Calculated properties

## hcp Ge (space group P63/mmc)
DFT-PBEsol results
ρ: 6.609 g/cm³
mean nearest-neighbor separation: 2.932 Å
unit cell dimension a: 2.978 Å
c: 4.751 Å
average distance from the Ge site to its 12 nearest neighbors: 2.955 Å
experiment: Ge (diamond type, Fd-3m): density = 5.35 g/cm³

## K5Cl4I (space group R-3m), at 2 GPa
DFT-PBEsol results
remark: without LO-TO splitting
highest optical phonon frequency at Γ: 211 1/cm

## Hg3Cu6As4S12 (space group R3), uniaxial [0001] strain of -2%
PET-MAD-S 1.6+D3(BJ) (machine-learned potential) results
volume: 19.9 Å³/atom
experiment: unstrained Hg3Cu6As4S12 (R3): volume = 20.31 Å³/atom (diffraction)

## VW2ZrSi4 (space group Pm)
AM05 results
density of states N(E) averaged over approximately EF ± 0.2 eV: 0.709 states/eV per atom
electron spin polarization in an energy window around EF: -7.32 %
largest atomic spin magnetic moment: 0.377 μB

## In6SbBi (space group P-6m2)
DFT (LDA) results
remark: doubtful: it includes the strain energy of another functional's geometry
heat of formation: 0.16 eV/atom

## wurtzite AlP (space group P63mc), at 1.5 GPa
GW (G0W0 from LDA) results
calculated direct band gap: 3.301 eV
experiment: AlP (F-43m) at ambient pressure: smallest direct gap = 3.6 eV (298 K)

## Sc2GeSnO7 (space group Cm)
MACE-MPA-0 (machine-learned potential) results
remark: without LO-TO splitting
highest optical phonon frequency at Γ: 879 1/cm

## WVNbHfO8 (space group Pmmm)
PET-OMat-S (machine-learned potential) results
remark: without LO-TO splitting
highest optical phonon frequency at Γ: 742 1/cm

## Ti2GaC MAX phase (space group P63/mmc)
DFT-r2SCAN results
density of states N(E) averaged over approximately EF ± 0.2 eV: 0.310 states/eV per atom

## Ti2PbSnO6 (space group R-3)
DFT-PBE results
directional harmonic mean hole mass ⟨1/mh*⟩⁻¹: 2.053 mₑ
polycrystalline shear modulus in the Voigt-Reuss-Hill approximation: 34.28 GPa
Young's modulus E in the Hill approximation: 91.22 GPa
elastic stiffness constant C11: 188.1 GPa
elastic stiffness constant C12: 85.73 GPa

## Pt3Zr2S2Se8 (space group P-3m1), uniaxial [11-20] strain of +3.6%
PBE+D3(BJ) results
unit cell dimension a: 3.724 Å
c: 26.57 Å
ρ: 7.453 g/cm³
mean nearest-neighbor separation: 2.544 Å
shortest Pt–neighbor distance in the first coordination shell: 2.502 Å
maximum first-shell bond length around platinum: 2.536 Å

## ordered GeS0.5Se0.5 (space group R-3m)
DFT-PBE results
heat of formation: -0.22 eV/atom

## ThO2 (space group Fm-3m), -1% equibiaxial strain in (001)
DFT-PBEsol results
ΔE vs. the undeformed cell: 3.953 meV/atom
average in-plane stress (tensile positive): -4.212 GPa

## wurtzite CuI, uniaxial [0001] strain of +2%
MS2 results
ΔE vs. the undeformed cell: 2.134 meV/atom
σ (uniaxial, tension positive): 1.284 GPa

## InYBa2Se5 (space group Cmc21), +4.5% (001) biaxial strain, out-of-plane dimension fixed
DFT-r2SCAN results
directional harmonic mean hole mass ⟨1/mh*⟩⁻¹: 0.617 mₑ
average in-plane stress (tensile positive): 3.224 GPa

## CaCO3 (space group Pnma), uniaxial [001] strain of -2%
PET-MAD-S 1.6 (machine-learned potential) results
volume: 12.4 Å³/atom
experiment: unstrained CaCO3 (Pnma): volume = 11.35 Å³/atom (diffraction)